First-principles data

Formula & Space group & Case & Method & Remark & Result & experimental value \\
\hline
rhombohedral ordered Sn$_{0.5}$Ge$_{0.5}$ & R$\bar{3}$m & (0001) facet, hydrogen-terminated film, 14.1 Å thick & rVV10 & doubtful & density of states within about 0.2 eV of the Fermi energy 0.029 states/eV per atom & - \\
triclinic CrCsAsPTe$_7$ & P1 & - & SCAN & - & net magnetization 0.27 μB per atom & - \\
orthorhombic Bi$_2$O$_2$IBr & Pmn2$_1$ & - & DFT-PBEsol & - & m$_h$* (harmonic average over directions) 1.494 m_e; isotropic shear modulus μ (Hill approximation) 16.97 GPa; E$_{Hill}$ 43.60 GPa; frequency of the highest optical mode at Γ in the computed cell 476.5 1/cm; formation energy referenced to the Pnma phases of BiOBr and BiOI 11.67 meV/atom; Poisson's ratio (Voigt–Reuss–Hill average) 0.285 & - \\
monoclinic arsenic(III) telluride & C2/m & nanosheet, 4-layer-thick film & PBE+D3(BJ) & - & electron affinity (EA) 4.27 eV & - \\
monoclinic Pt$_3$Se$_4$Te$_2$ & C2/m & - & r2SCAN+rVV10 & doubtful: it includes the strain energy of another functional's geometry & formation enthalpy -0.41 eV atom⁻¹ & - \\
Bi2ZnS4 & I-42d & - & DFT-PBE & - & calculated electronic band gap 1.31 eV & - \\
trigonal ordered In$_{0.5}$Al$_{0.5}$N & P3m1 & C atom occupying a N lattice site (C$_{N}$) (site 5 of 6), doped with 16.7% carbon & DFT-HSE06 & doubtful & total spin moment per cell 0.120 μ_B; maximum spin magnetic moment on a single atom 0.065 μ_B & - \\
monoclinic Y$_4$AsO$_4$Cl & P2/m & - & DFT (LDA) & doubtful: it includes the strain energy of another functional's geometry & formation enthalpy -3.29 eV atom⁻¹ & - \\
orthorhombic tungsten phosphide & - & (001) facet, 12.5 Å thick film & DFT-r2SCAN & - & average nearest-neighbor distance 2.450 Å; vertical distance between the film's topmost and bottommost nuclei 11.50 Å; smallest interatomic separation 2.413 Å & - \\
rhombohedral ordered Ta$_{0.5}$Nb$_{0.5}$C & R$\bar{3}$m & - & DFT-PBE & - & density of states within about 0.4 eV of the Fermi energy 0.326 states/eV per atom & - \\
aragonite-type lead carbonate & - & (001) facet, 12.8 Å thick film & DFT-PBE & - & surface energy σ 0.25 J m-2 & - \\
orthorhombic ordered Hf$_{0.5}$Zr$_{0.5}$Si & Pmn2$_1$ & (100) facet, 5.6 Å thick film & PW91 & doubtful: it includes the strain energy of another functional's geometry & surface energy σ 1.84 J m-2 & - \\
InGaP2 & Pmn21 & (100) surface, 4.0 Å film & DFT-PBE & - & calculated electronic band gap 2.02 eV & bulk Ga0.5In0.5P (alloy, F-43m): band gap 1.9 eV (298 K, direct, random alloy (disordered Ga/In)) \\
FeB-type YPt & Pnma & (010) surface, 9.0 Å film & DFT-PBEsol & - & average nearest-neighbor distance 2.822 Å; vertical distance between the film's topmost and bottommost nuclei 6.523 Å; smallest interatomic separation 2.813 Å & - \\
triclinic Pb$_4$S$_2$SeTe & P$\bar{1}$ & neutral Te vacancy (V$_{Te}$), 32-site supercell & DFT-PBEsol & - & average outward relaxation of the first-neighbor shell around the defect -0.130 Å; maximum change in position of a host atom 0.184 Å & - \\
trigonal AlGaNP & P3m1 & (11$\bar{2}$0) facet, 3.5 Å thick film & DFT-HSE06 & - & calculated lowest direct band-gap energy E$_{dir}$ 3.543 eV & - \\
orthorhombic hafnium platinum silicide (HfPtSi) & Pnma & (010) facet, 3.9 Å thick film & DFT-PBEsol & - & average nearest-neighbor distance 2.532 Å; vertical distance between the film's topmost and bottommost nuclei 2.491 Å; smallest interatomic separation 2.465 Å & - \\
monoclinic titanium trisulfide & P2$_1$/m & P atom occupying a S lattice site (P$_{S}$) (site 2 of 3), 1/24 substitution & GFN1-xTB (tight binding) & doubtful: it relaxed to a cell whose proportions differ from the given one's by over 8% & calculated largest energy gap near the Fermi level 0.376 eV; calculated energy separation between the highest filled and lowest empty states 0.000 eV & TiS3 (P21/m): optical gap 1.07 eV (at an unstated temperature, from the photocurrent's spectrum, on interconnected ribbons) \\
monoclinic ordered Sn$_{0.5}$Ge$_{0.5}$Se$_2$ & C2/m & nanosheet, layer count 1 & rVV10 & - & ionization energy 5.80 eV & - \\
triclinic Al$_{10}$GaInN$_6$P$_6$ & P1 & - & DFT (LDA) & - & formation enthalpy -0.77 eV atom⁻¹ & - \\
rhombohedral Hf$_3$Si$_3$N$_8$ & R3 & - & WC & - & calculated largest energy gap near the Fermi level 2.782 eV; calculated energy separation between the highest filled and lowest empty states 2.782 eV & - \\
orthorhombic distrontium silicide & - & - & GLLB-SC & - & calculated electronic band gap 1.30 eV & - \\
Ga3BP4 & P-43m & - & DFT-PBEsol & - & optical birefringence (extraordinary minus ordinary) 0.000 & - \\
tetragonal ordered Al$_{0.75}$In$_{0.25}$ & I4/mmm & (100) facet, 8.4 Å thick film & DFT-PBE & - & density of states within about 0.2 eV of the Fermi energy 0.465 states/eV per atom & - \\